Computed values

Experimentally, YNbO4 (C2/c) has a band gap of 4.55 eV (monoclinic fergusonite, powder, UV-vis diffuse reflectance). HSE06@PBE gives fergusonite YNbO4 (C2/c) a theoretical minimum direct energy gap of 5.804 eV.

revPBE predicts that the (112̄0) face of In₃AsSb₂ (P3m1, no. 156) (6.8 Å film) has a theoretical minimum direct energy gap of 0.618 eV.